First-principles data

When ZnIn2O2Cl4 (space group C2/m) is calculated with vdW-DF-cx, the density is 4.36 g/cm³ and the formation energy ΔE$_{cp}$ relative to the most competing phases is 13 meV/atom.
When Th$_{3}$P$_{4}$ (space group I$\bar{4}$3d) is calculated with r²SCAN, the volume is 23.3 Å³ per atom. Experiment gives it a volume of 22.85 Å³/atom (diffraction).
We ran VASP (PBEsol with hybrid band edges) on zinc-doped GaP with a dopant concentration of 10^17.2 cm⁻³, annealed at 500 °C after growth at 700 °C, an anion share of 0.2 and a hydrogen partial pressure of 10^−2 bar and found that its log10 p (cm^-3) is 17.16, its acceptor energy level is 0.0451 eV, its base-10 logarithm of the equilibrium solubility in cm⁻³ is 18.41 and its chemical-potential supersaturation is -0.437 eV.
We ran r2SCAN+rVV10 on a (110) slab of TaAs (space group I4$_{1}$md) and found that its γ$_{surf}$ is 2.34 J m-2.
When MnBrCl (space group Pmmn) is calculated with r2SCAN+rVV10, the exfoliation energy is 12.6 meV Å⁻².
When Si: silicon with 2 O and 1 H added, in charge state −1, structure 735f29 is calculated with our DFT code (PBEsol), the net change in energy since the start is -0.54 eV.
We ran HSE06 on Cu7Hg2Ga7Cl32 (space group P1) and found that its theoretical smallest valence-to-conduction band separation at the same k-point is 1.98 eV and its theoretical E$_{g}$^SOC is 1.93 eV.
When MgAl2Ge2Se6 (space group I-42m) is calculated with r2SCAN+rVV10, the net magnetization is 0.00 μB/atom.
When IrThCa (space group F$\bar{4}$3m) is calculated with r2SCAN+rVV10, the density is 9.53 g/cm³, the formation energy ΔE$_{cp}$ relative to the most competing phases is 250 meV/atom, the energy of cohesion is 5.84 eV per atom and the total DOS at the Fermi energy is 1.33 per eV per atom.
When CuInS2, doped with 10^15 cm⁻³ Na, grown at 350 °C with anion share 1 and copper share 1 is calculated with VASP (PBEsol), the log10 p (cm^-3) is 19.92, the log₁₀(compensating charge density/cm⁻³) is 13.65 and the chemical-potential supersaturation is -0.0924 eV.
When Al$_{8}$Cu$_{4}$NbH (space group I4mm) (nonmagnetic calculation) is calculated with r²SCAN, the theoretical electronic band gap is 0.00 eV.
When orthorhombic WBi$_{2}$O$_{6}$ (space group Pca2$_{1}$) is calculated with r²SCAN, the net magnetization is 0.00 μB/atom.
When Th$_{3}$PbSi$_{4}$O$_{16}$ (space group C222) is calculated with r2SCAN+rVV10, the net magnetization is 0.00 μB/atom.
We ran VASP (PBEsol) on the Mo Σ5(310) grain boundary co-doped with B and N and found that its γ$_{GB}$ is -1.42 J m-2, its Rice–Wang embrittling potency is -0.123 eV per solute and its excess free volume per unit boundary area is 0.565 Å.
We ran HSE06 on InGaS3 (space group Cmc21) and found that its theoretical electronic band gap is 2.97 eV. In experiments on InGaS3 (P61), the band gap is 2.73 eV (imaging spectroscopic ellipsometry).
When Ca3Ga2N4 (space group C2/c) is calculated with r²SCAN, the volume is 13.6 Å³ per atom.
We ran LDA on a (131) slab of Pd$_{4}$SrLi (space group Cmmm) and found that its workfunction is 4.16 eV.
We ran r²SCAN on BeZnS$_{2}$ (space group P$\bar{4}$m2) and found that its density is 3.40 g/cm³, its formation energy ΔE$_{cp}$ relative to the most competing phases is 32 meV/atom and its energy of cohesion is 3.86 eV per atom.
We ran VASP (PBE, k-mesh) on the neutral OV center in 3C-SiC with a back C atom under (−1, −1, +1)% strain and found that its photon energy of the ZPL is 1.086 eV, its Huang–Rhys vibronic coupling parameter S is 1.93 and its radiative lifetime (τ$_{r}$) is 68.9 ns.
When Ni$_{5}$Np (space group P6/mmm) is calculated with r²SCAN, the formation energy from the elements is -0.22 eV per atom.
We ran r2SCAN+rVV10 on Pt$_{2}$ThK (space group Pmmn) and found that its density is 10.46 g/cm³, its formation energy ΔE$_{cp}$ relative to the most competing phases is 201 meV/atom, its energy of cohesion is 5.68 eV per atom and its total DOS at the Fermi energy is 0.38 per eV per atom.
When Ti$_{2}$PbO$_{6}$ (space group P$\bar{3}$1m) is calculated with HSE06, the theoretical smallest valence-to-conduction band separation at the same k-point is 2.90 eV.
When Na2CoIrS4 (space group C2/m) is calculated with r2SCAN+rVV10, the formation energy from the elements is -0.85 eV per atom.
We ran r²SCAN on Mo4ZnB4 (space group P-4m2) and found that its density is 8.47 g/cm³, its formation energy ΔE$_{cp}$ relative to the most competing phases is 24 meV/atom, its energy of cohesion is 5.86 eV per atom and its total DOS at the Fermi energy is 0.30 per eV per atom.
When AlSbO4 (space group P2/c) is calculated with r2SCAN+rVV10, the density is 5.93 g/cm³ and the energy of cohesion is 5.37 eV per atom.
We ran r²SCAN on the (11-20) surface of ZnAl2Rh2O7 (space group R3m) and found that its ionization energy is 5.02 eV.
We ran HSE06 on beta-K2SO4-type Cs2ZnCl4 and found that its theoretical electronic band gap is 6.11 eV.
When Ge: germanium with 1 B, 1 Sn and 2 H added, and 3 Ge removed, in charge state −1, structure 2cacdc is calculated with r²SCAN, the net change in energy since the start is -1.89 eV.
When Au$_{4}$Mn (space group I4/m) is calculated with r²SCAN, the density is 16.42 g/cm³, the formation energy ΔE$_{cp}$ relative to the most competing phases is -17 meV/atom, the energy of cohesion is 3.58 eV per atom and the total DOS at the Fermi energy is 0.29 per eV per atom. As measured, it has a density of 16.7 g/cm³ (ordered tetragonal).
When a (100) slab of rocksalt BaTe is calculated with r2SCAN+rVV10, the ionization potential (same functional as the slab calculation) is 4.59 eV and the EA (slab functional) is 2.68 eV. Experimentally, BaTe (cubic, Fm-3m) has an ionisation energy of 4.8 eV (298 K, photoelectric threshold) and an electron affinity of 1.43 eV (298 K).
When InHgAs$_{2}$ (space group I$\bar{4}$2d) is calculated with PBE, the formation energy from the elements is 0.05 eV per atom.
When LaAuC (space group C2/m) is calculated with r2SCAN+rVV10, the volume is 21.8 Å³ per atom.